Calculated properties

monoclinic BaAl4Se7 (Pc, monoclinic)
functional: r2SCAN
calculated energy gap: 2.96 eV

Sr2ZnSn2OS6 (P-421m), on the r2SCAN structure
functional: an optimally tuned hybrid with spin-orbit coupling
calculated energy gap: 3.94 eV
measured: band gap 3.52 eV (tetragonal)

Bi2WO6 (Pca21)
functional: HSE06
calculated energy gap: 3.52 eV

GdFe3(BO3)4 (R32)
functional: HSE06+D3
calculated energy gap: 3.81 eV

orthorhombic cesium triborate (P212121, orthorhombic), on the r2SCAN structure
functional: DD-r²SCANH with spin-orbit coupling
calculated energy gap: 9.67 eV
measured: optical gap 7.42 eV (absorption edge)

InBr3 (C2/m)
functional: vdW-DF2
calculated energy gap: 1.68 eV

CsGeI3 (R3m)
functional: revTPSS
calculated energy gap: 0.93 eV
measured: band gap 1.6 eV

Ca3Ga3TaSi2O14 (P321)
functional: r²SCANh
calculated energy gap: 5.71 eV

PdSe (P42/mbc), on the r2SCAN structure
functional: B3LYP
calculated energy gap: 1.21 eV
measured: PdSe (B34, P42/m): band gap 0.2 eV (polycrystal, thermal gap, n-type)

alpha-tin selenide (Pnma, orthorhombic), on the r2SCAN+rVV10 structure
functional: QSGW
calculated energy gap: 1.46 eV
measured: band gap 0.86 eV (layered orthorhombic, 298 K)

Li2ZrF6 (P-31m)
functional: rev-vdW-DF2
calculated energy gap: 6.79 eV

chalcopyrite-type zinc silicon phosphide
functional: HSE06
calculated energy gap: 2.00 eV
measured: band gap 2.07 eV (chalcopyrite, 298 K, pseudodirect, possibly indirect)

siderite (iron carbonate) (R-3c, rhombohedral)
functional: optB88-vdW
calculated energy gap: 0.31 eV

pyrite-type silicon diarsenide
functional: r²SCANh
calculated energy gap: 0.00 eV

chalcopyrite copper aluminum disulfide
functional: revPBE+D3
calculated energy gap: 2.01 eV
measured: band gap 3.49 eV (300 K, optical)

orthorhombic Ba2In2Se5 (Pbca, orthorhombic)
functional: r2SCAN
calculated energy gap: 1.92 eV

1T-VSe2 (P-3m1)
functional: RPBE
calculated energy gap: 0.00 eV

cubic sodium tungstate (Fd-3m, cubic)
functional: PBEsol
calculated energy gap: 4.98 eV

enargite-type copper thiophosphate
functional: r²SCAN0
calculated energy gap: 3.41 eV

monoclinic potassium disilicate (Cc, monoclinic)
functional: HSE06+D3
calculated energy gap: 6.32 eV

monoclinic KInS2 (C2/c, monoclinic)
functional: PBE0
calculated energy gap: 3.90 eV

CaSiN2 (Pbca)
functional: HSE06
calculated energy gap: 4.82 eV
measured: optical gap 4.5 eV (at an unstated temperature, by diffuse reflectance)

β-gallium oxide (C2/m, monoclinic), on the r2SCAN structure
functional: an optimally tuned hybrid with spin-orbit coupling
calculated energy gap: 5.12 eV
measured: band gap 4.8 eV

β-SrCN2 (R-3m), on the r2SCAN structure
functional: HSE06 with spin-orbit coupling
calculated energy gap: 4.37 eV

orthorhombic CsCu2I3 (Cmcm, orthorhombic)
functional: LAK
calculated energy gap: 2.30 eV

Tl4CdI6 (P4/mnc), on the r2SCAN+rVV10 structure
functional: HSE06 with spin-orbit coupling
calculated energy gap: 2.23 eV
measured: band gap 2.8 eV

alpha-Bi2O2(SeO3)
functional: revPBE+D3
calculated energy gap: 2.89 eV

3R-copper aluminum oxide
functional: LDA
calculated energy gap: 2.18 eV

tetragonal cadmium telluromolybdate (P-421m, tetragonal), on the r2SCAN+rVV10 structure
functional: HISS
calculated energy gap: 4.83 eV
measured: band gap 3.59 eV (tetragonal)

M'-type yttrium tantalate, on the r2SCAN structure
functional: HSE06
calculated energy gap: 5.67 eV
measured: band gap 5.1 eV (powder, absorption edge and luminescence excitation)

antifluorite K2Se (Fm-3m), on the r2SCAN+rVV10 structure
functional: G0W0 from r²SCAN
calculated energy gap: 4.12 eV

orthorhombic Ba2InSbSe5 (Cmc21, orthorhombic), on the r2SCAN+rVV10 structure
functional: HISS
calculated energy gap: 1.72 eV
measured: band gap 1.92 eV (powder)